{"formula": "lead metasilicate (PbSiO₃)", "sg": "P2/c, No. 13", "xc": "r²SCAN+rVV10", "atomic volume [Å^3/atom]": 14.6, "experiment": "volume 14.93 Å³/atom (diffraction)"}
{"formula": "HoTe2", "sg": "Pnnm", "xc": "r2SCAN", "atomic volume [Å^3/atom]": 34.8}
{"formula": "Cu24Al7Sn", "sg": "Pm-3m", "xc": "r2SCAN", "atomic volume [Å^3/atom]": 12.3}
{"formula": "TaGe2", "sg": "Pnma", "xc": "r2SCAN", "atomic volume [Å^3/atom]": 16.8, "experiment": "TaGe2 (P6222): volume 15.79 Å³/atom (diffraction)"}
{"formula": "CuNi₂Mg₃La₃", "sg": "P6̄2m, No. 189", "xc": "r2SCAN", "atomic volume [Å^3/atom]": 22.6}
{"formula": "Al₁₁Ga₄Li₅O₁₀N₁₀", "sg": "Pmc2₁, No. 26", "xc": "HSE06", "atomic volume [Å^3/atom]": 10.4}
{"formula": "WO₅PF", "sg": "P1̄, No. 2", "xc": "HSE06+D3", "atomic volume [Å^3/atom]": 12.9}
{"formula": "Au₇Cu₁₁Si₂", "sg": "Cm, No. 8", "xc": "r2SCAN", "atomic volume [Å^3/atom]": 13.7}
{"formula": "AlFe₃N₄", "sg": "P4̄m2, No. 115", "xc": "r2SCAN", "atomic volume [Å^3/atom]": 10.9}
{"formula": "Sc₂YO₄", "sg": "Cmcm, No. 63", "xc": "r2SCAN", "atomic volume [Å^3/atom]": 11.8}
{"formula": "PbTiSnO6", "sg": "P42nm", "xc": "r²SCAN+rVV10", "atomic volume [Å^3/atom]": 12.0}
{"formula": "In₃Bi₂O₈", "sg": "C2/m, No. 12", "xc": "r2SCAN", "atomic volume [Å^3/atom]": 14.6}
{"formula": "MoSi₂P₄", "sg": "R3m, No. 160", "xc": "r2SCAN", "atomic volume [Å^3/atom]": 19.1}
{"formula": "AlAg₂LaS₄", "sg": "I222, No. 23", "xc": "HSE06", "atomic volume [Å^3/atom]": 21.8}
{"formula": "Ti₅Ba₆OS₁₅", "sg": "C222₁, No. 20", "xc": "r2SCAN", "atomic volume [Å^3/atom]": 23.5}
{"formula": "TaPdBaKO₆", "sg": "P6₃mc, No. 186", "xc": "r²SCAN+rVV10", "atomic volume [Å^3/atom]": 13.2}
{"formula": "TiCo₂Si", "sg": "Fm3̄m, No. 225", "case": "non-spin-polarized", "xc": "r2SCAN", "atomic volume [Å^3/atom]": 11.4}
{"formula": "CuPt-ordered In₂AsP", "xc": "r2SCAN", "atomic volume [Å^3/atom]": 27.1}
{"formula": "Pr5Pt2Bi", "sg": "I4/mcm", "xc": "PBEsol", "atomic volume [Å^3/atom]": 28.2}
{"formula": "TiSr₂GeO₆", "sg": "P4/mmm, No. 123", "xc": "r²SCAN+rVV10", "atomic volume [Å^3/atom]": 11.4}
{"formula": "RhNi₂O₆", "sg": "P4₂/mnm, No. 136", "xc": "r2SCAN", "atomic volume [Å^3/atom]": 9.3}
{"formula": "Hf₃Ge₂Nb₂N₄", "sg": "P6̄m2, No. 187", "xc": "r2SCAN", "atomic volume [Å^3/atom]": 13.2}
{"formula": "La2MgSi2", "sg": "P4/mbm", "xc": "r2SCAN", "atomic volume [Å^3/atom]": 25.5}
{"formula": "CoFe₂As", "sg": "F4̄3m, No. 216", "xc": "r2SCAN", "atomic volume [Å^3/atom]": 11.6}
{"formula": "AlLu₃N", "sg": "Pm3̄m, No. 221", "xc": "r2SCAN", "atomic volume [Å^3/atom]": 19.6}
{"formula": "magnesium metavanadate (MgV₂O₆)", "sg": "R3̄, No. 148", "xc": "r2SCAN", "atomic volume [Å^3/atom]": 11.9, "experiment": "MgV2O6 (C2/m): volume 11.28 Å³/atom (diffraction)"}
{"formula": "CaTiN2", "sg": "Pmc21", "xc": "PBEsol", "atomic volume [Å^3/atom]": 14.3, "experiment": "CaTiN2 (Pmmn): volume 13.41 Å³/atom (293 K, diffraction)"}
{"formula": "IrLaK₃O₆", "sg": "R3̄c, No. 167", "xc": "PBEsol", "atomic volume [Å^3/atom]": 16.7}
{"formula": "bismuth indate (BiInO₃)", "sg": "Pna2₁, No. 33", "xc": "HSE06", "atomic volume [Å^3/atom]": 14.2, "experiment": "volume 13.99 Å³/atom (diffraction)"}
{"formula": "VNb₅O₁₅", "sg": "Cc, No. 9", "xc": "r2SCAN", "atomic volume [Å^3/atom]": 11.8}
{"formula": "Bi₄Rb₂O₁₁", "sg": "C2/m, No. 12", "xc": "r2SCAN", "atomic volume [Å^3/atom]": 18.3}
{"formula": "Pt₃Y₅", "sg": "I4/mcm, No. 140", "xc": "r2SCAN", "atomic volume [Å^3/atom]": 24.3}